Computed values

Cs₄GeSi₂Te₆ (P1); r2SCAN meta-GGA; volume 43.8 Å³ per atom
Cu₂KS₂ (I4/mmm); r2SCAN meta-GGA; volume 19.2 Å³ per atom
geikielite (MgTiO3) (R-3); HSE06 hybrid DFT; volume 10.2 Å³ per atom [observed: volume 10.25 Å³/atom (diffraction)]
CrGaCu₂O₄ (P3̄m1); r2SCAN+rVV10; volume 10.8 Å³ per atom